With PET-OMAD-S (machine-learned potential), we obtain for AlGaSb2 (space group P3m1) a volume of 28.8 Å³/atom.
With MACE-MPA-0 (machine-learned potential), we obtain for B1 KCl (at 4 GPa) a volume of 27.4 Å³/atom. When KCl (Fm-3m) at ambient pressure is measured, the volume is 31.15 Å³/atom (diffraction).
Calculations on Ni3PdGeSi3 (space group Pm) (+2% biaxial strain in the (100) plane) with PBEsol yield a volume of 13.1 Å³/atom.
With MACE-MPA-0 (machine-learned potential), we obtain for SMoO6 (space group P42_12) a volume of 14.8 Å³/atom. In the lab, SMoO6 (C2/c) shows a volume of 14.02 Å³/atom (diffraction).
With MACE-MPA-0 (machine-learned potential), we obtain for VHfO4 (space group P2_1/c) a volume of 11.6 Å³/atom.
With PET-OMat-S (machine-learned potential), we obtain for GaAlS3 (space group R3c) a volume of 18.1 Å³/atom.
Calculations on Cs3Sr (space group Pm-3m) with optB88-vdW yield a volume of 92.1 Å³/atom.
Calculations on Sc2YN3 (space group P-3m1) with r2SCAN yield a volume of 12.5 Å³/atom.
Calculations on NiTiGeSi (space group Pm) with PBE yield a volume of 14.6 Å³/atom.
Calculations on GeSiO4 (space group C2) with PET-MAD-S 1.6 (machine-learned potential) yield a volume of 15.4 Å³/atom.
Calculations on Mg3H4O5 (space group P-3m1) (-2% uniaxial strain along [1-100]) with rev-vdW-DF2 yield a volume of 8.2 Å³/atom.
With Stillinger-Weber (force field), we obtain for wurtzite ZnSe (space group P63mc) a volume of 22.8 Å³/atom. Measurements on it find a volume of 22.39 Å³/atom (diffraction).
Calculations on AlInZn3O6 (space group R3m) (-1% biaxial strain in the (0001) plane) with LDA yield a volume of 11.0 Å³/atom.
Calculations on PdPtSi2 (space group P2_1/m) with SevenNet-l3i5 (machine-learned potential) yield a volume of 15.3 Å³/atom.
Calculations on Sn2CdO3 (space group C2/m) (-1.2% uniaxial strain along [010]) with PBE yield a volume of 18.5 Å³/atom.
Calculations on CuAlTe2 (space group I-42d) with PET-MAD-S 1.6 (machine-learned potential) yield a volume of 27.4 Å³/atom.